vdW-DF-cx run on ZrHg3 (space group Pm-3m) (remark: doubtful) finished: mean Fermi velocity ⟨v_F⟩ = 3.793 10⁵ m/s
DFT (r2SCAN) run on L12 Pd3Au (remark: doubtful) finished: mean Fermi velocity ⟨v_F⟩ = 2.658 10⁵ m/s
optB88-vdW run on PtCu3 (space group Pm-3m) (remark: doubtful) finished: mean Fermi velocity ⟨v_F⟩ = 6.122 10⁵ m/s
DFT (LDA) run on MoAg (space group Cmmm, no. 65) (remark: doubtful) finished: mean Fermi velocity ⟨v_F⟩ = 5.563 10⁵ m/s
DFT (r2SCAN) run on MnNiBi2 (space group P-3m1, no. 164) (remark: doubtful) finished: mean Fermi velocity ⟨v_F⟩ = 5.369 10⁵ m/s
DFT (r2SCAN) run on InGaNSb (space group P3m1, no. 156) (remark: doubtful) finished: mean Fermi velocity ⟨v_F⟩ = 4.349 10⁵ m/s
DFT-PBEsol run on Mn2FeCo (space group P4/mmm, no. 123) finished: mean Fermi velocity ⟨v_F⟩ = 2.428 10⁵ m/s, near-E_F spin polarization = 75.03 %, maximum local spin moment = 2.315 μ_B
DFT-PBEsol run on CuNi (space group P-6m2), on the lattice of PdNi finished: mean Fermi velocity ⟨v_F⟩ = 2.702 10⁵ m/s, maximum local spin moment = 0.162 μ_B, Drude ħω_p (rms average over x, y and z) = 4.589 eV, basal-plane Drude plasma energy ħω_p = 4.955 eV, direction-averaged ρλ = 8.584 10⁻¹⁶ Ω m², ρλ perpendicular to the c-axis = 7.246 10⁻¹⁶ Ω m²
DFT-PBE run on TaNbRu2 (space group P4/mmm), -1.5% biaxial strain in the (100) plane (remark: doubtful) finished: mean Fermi velocity ⟨v_F⟩ = 3.748 10⁵ m/s
rSCAN run on GaAlNBi (space group Pmm2, no. 25) finished: mean Fermi velocity ⟨v_F⟩ = 7.751 10⁵ m/s
DFT-PBEsol run on Ti2Au (space group I4/mmm), at 1.5 GPa finished: mean Fermi velocity ⟨v_F⟩ = 3.831 10⁵ m/s
DFT (LDA) run on TlGaBi2 (space group P4/mmm), on the lattice of TlInBi2 (remark: doubtful) finished: mean Fermi velocity ⟨v_F⟩ = 6.102 10⁵ m/s
DFT-PBEsol run on AgIn (space group Pm-3m, no. 221) (remark: doubtful) finished: mean Fermi velocity ⟨v_F⟩ = 12.00 10⁵ m/s
DFT-PBEsol run on MnTe (space group P63/mmc), -1% biaxial strain in the (0001) plane finished: mean Fermi velocity ⟨v_F⟩ = 3.118 10⁵ m/s, maximum local spin moment = 3.534 μ_B, energy difference ΔE with respect to the unstrained lattice = 1.335 meV per atom, average in-plane stress (tensile positive) = -0.721 GPa [experiment: MnTe (P63/mmc): ordered moment = 4.62 μB (for Mn, at 2 K, by neutron diffraction, on a single crystal)]
DFT-PBEsol run on RuCoNi2 (space group F-43m, no. 216) finished: mean Fermi velocity ⟨v_F⟩ = 1.647 10⁵ m/s, near-E_F spin polarization = 2.68 %, maximum local spin moment = 1.701 μ_B
DFT (r2SCAN) run on BaSnCSe (space group R3m, no. 160), at 2 GPa finished: mean Fermi velocity ⟨v_F⟩ = 2.245 10⁵ m/s